Simulation summary

According to r²SCAN, Cu has a density of states N(E) averaged over approximately EF ± 0.2 eV of 0.284 states/eV per atom, a mean Fermi velocity ⟨vF⟩ of 11.51 10⁵ m/s, a Hill-averaged shear modulus GH of 57.22 GPa, a VRH Young's modulus of 153.7 GPa, a second-order elastic constant C11 of 200.6 GPa and a second-order elastic constant C12 of 144.3 GPa. In experiments on it, the shear modulus is 51.12 GPa (single crystal, 0 K, Hill average of ultrasonic pulse-echo single-crystal constants), the Young's modulus is 125 GPa (fcc), the C11 is 168.4 GPa (single crystal, 300 K) and the C12 is 121.4 GPa (fcc). According to PBEsol, HfZrMo2N4 (space group Pmm2) (+2% (001) biaxial strain) has a density of states N(E) averaged over approximately EF ± 0.2 eV of 0.312 states/eV per atom, a strain energy of 15.94 meV per atom and a direction-averaged in-plane stress σip (positive for tension) of 11.73 GPa. According to optB88-vdW, TaNbTe4 (space group P-6m2) has a density of states N(E) averaged over approximately EF ± 0.2 eV of 0.977 states/eV per atom. At the rev-vdW-DF2 level, WPF (space group P-6m2) shows a density of states N(E) averaged over approximately EF ± 0.2 eV of 0.928 states/eV per atom. At the r2SCAN+rVV10 level, TiSe2 (space group P-3m1) (on the lattice of SnSe2) (remark: doubtful) shows a density of states N(E) averaged over approximately EF ± 0.2 eV of 0.168 states/eV per atom. According to r2SCAN+rVV10, W2Si3C5 (space group I-4m2) (-1% (001) biaxial strain) (remark: doubtful: the average over energy may be far from the value at the Fermi level itself, and can even change the other way) has a density of states N(E) averaged over approximately EF ± 0.2 eV of 0.324 states/eV per atom. At the vdW-DF-cx level, NiFe (space group P2/m) (+2.25% shear, axes [100] and [010]) shows a density of states N(E) averaged over approximately EF ± 0.2 eV of 0.823 states/eV per atom, a spin polarization around the Fermi energy of -58.67 % and a largest local spin magnetic moment μ_spin of 2.662 Bohr magnetons. Experimentally, unstrained Fe0.5Ni0.5 (alloy, Fm-3m) has an ordered moment of 2.6 μB (for Fe, neutron diffraction and magnetometry). At the PBE level, LaTi2SbO6 (space group Cm) (under an applied pressure of 16 GPa) shows a density of states N(E) averaged over approximately EF ± 0.2 eV of 0.142 states/eV per atom. According to PBEsol, HfZrN (space group Cmmm) has a density of states N(E) averaged over approximately EF ± 0.2 eV of 0.461 states/eV per atom. According to RPBE, Al3N2Sb (space group P3m1) (remark: doubtful) has a density of states N(E) averaged over approximately EF ± 0.2 eV of 0.168 states/eV per atom. According to PBEsol, CrW (space group Cmmm) has a density of states N(E) averaged over approximately EF ± 0.2 eV of 0.695 states/eV per atom and a mean Fermi velocity ⟨vF⟩ of 5.204 10⁵ m/s. At the rSCAN level, RuNi2Si6 (space group P-3m1) (using the RuMo2Si6 cell parameters) shows a density of states N(E) averaged over approximately EF ± 0.2 eV of 0.566 states/eV per atom. At the r²SCAN level, Ni3Pd (space group Fm-3m) (under an applied pressure of 7.5 GPa) shows a density of states N(E) averaged over approximately EF ± 0.2 eV of 1.006 states/eV per atom, a mean Fermi velocity ⟨vF⟩ of 3.668 10⁵ m/s, a spin polarization around the Fermi energy of -71.05 % and a largest local spin magnetic moment μ_spin of 0.791 Bohr magnetons. According to LDA, Co2PF (space group R-3m) (under an applied pressure of 4 GPa) has a density of states N(E) averaged over approximately EF ± 0.2 eV of 0.675 states/eV per atom and a mean Fermi velocity ⟨vF⟩ of 2.751 10⁵ m/s. At the WC level, MoTiTe4 (space group P4/mmm) shows a density of states N(E) averaged over approximately EF ± 0.2 eV of 1.126 states/eV per atom, a spin polarization around the Fermi energy of 3.62 % and a largest local spin magnetic moment μ_spin of 1.273 Bohr magnetons. According to PBEsol, TiHf (space group P4/mmm) has a density of states N(E) averaged over approximately EF ± 0.2 eV of 1.642 states/eV per atom, a mean Fermi velocity ⟨vF⟩ of 3.752 10⁵ m/s and a total-energy difference E − E_Pmm2 of 83.34 meV per atom. At the rSCAN level, Ga2PSb (space group R3m) shows a density of states N(E) averaged over approximately EF ± 0.2 eV of 0.019 states/eV per atom. According to LDA, AlGeSiO6 (space group P2) (using the GaGeSiO6 cell parameters) has a density of states N(E) averaged over approximately EF ± 0.2 eV of 0.760 states/eV per atom. According to PBEsol+U, BaPbGe2O6 (space group P4/mmm) has a density of states N(E) averaged over approximately EF ± 0.2 eV of 0.179 states/eV per atom. According to r²SCAN, MnFePd6 (space group Fm-3m) (+3% biaxial strain in the (001) plane) has a density of states N(E) averaged over approximately EF ± 0.2 eV of 0.646 states/eV per atom and a largest local spin magnetic moment μ_spin of 4.125 Bohr magnetons. At the PBE level, Sn2Pb3Si3 (space group R3m) (+2% (0001) biaxial strain, out-of-plane dimension fixed) shows a density of states N(E) averaged over approximately EF ± 0.2 eV of 0.153 states/eV per atom, a strain energy of 7.440 meV per atom and a direction-averaged in-plane stress σip (positive for tension) of 1.749 GPa. According to PBEsol, Nb2Cr2CN (space group P4mm) has a density of states N(E) averaged over approximately EF ± 0.2 eV of 0.427 states/eV per atom. At the LDA level, PbSi2CGe2 (space group P3m1) (remark: doubtful: the cells may differ in a second way, such as a distortion that only some of them made, so their differences needn't come from the stated change) shows a density of states N(E) averaged over approximately EF ± 0.2 eV of 0.325 states/eV per atom. According to WC, Ag3Cd (space group Pnnm) (+1% (100) biaxial strain) has a density of states N(E) averaged over approximately EF ± 0.2 eV of 0.274 states/eV per atom. At the PBEsol level, Hf3ZrN4 (space group I4/mmm) (+1.2% biaxial strain in the (110) plane) shows a density of states N(E) averaged over approximately EF ± 0.2 eV of 0.313 states/eV per atom. According to PBE, NdLa (space group R-3m) (+1.5% biaxial strain in the (0001) plane) has a density of states N(E) averaged over approximately EF ± 0.2 eV of 6.576 states/eV per atom, a mean Fermi velocity ⟨vF⟩ of 0.816 10⁵ m/s, a spin polarization around the Fermi energy of 78.35 %, a largest local spin magnetic moment μ_spin of 3.320 Bohr magnetons, a strain energy of 138.0 meV per atom and a direction-averaged in-plane stress σip (positive for tension) of 0.967 GPa. At the revTPSS level, TaNbVN3 (space group P-6) (-1.5% biaxial strain in the (0001) plane) (remark: doubtful: the k-mesh, or the interpolation on it, may be too coarse) shows a density of states N(E) averaged over approximately EF ± 0.2 eV of 0.207 states/eV per atom. At the r²SCAN level, YHf2Zr (space group Pmm2) (uniaxially strained by +1.2% along [001]) shows a density of states N(E) averaged over approximately EF ± 0.2 eV of 0.785 states/eV per atom, a mean Fermi velocity ⟨vF⟩ of 2.978 10⁵ m/s, a strain energy of 1.357 meV per atom and an applied uniaxial stress (σ > 0 for tension) of 1.341 GPa. According to r2SCAN+D3(BJ), AgAlOSe (space group Pmm2) has a density of states N(E) averaged over approximately EF ± 0.2 eV of 0.123 states/eV per atom. At the PBEsol level, CuInSSe (space group R3m) shows a density of states N(E) averaged over approximately EF ± 0.2 eV of 0.452 states/eV per atom and a mean Fermi velocity ⟨vF⟩ of 4.296 10⁵ m/s. According to PBEsol, CuZr (space group Cm) has a density of states N(E) averaged over approximately EF ± 0.2 eV of 0.997 states/eV per atom. According to AM05, ZrN (space group P6_3/mmc) (uniaxially strained by +1% along [0001]) has a density of states N(E) averaged over approximately EF ± 0.2 eV of 0.276 states/eV per atom.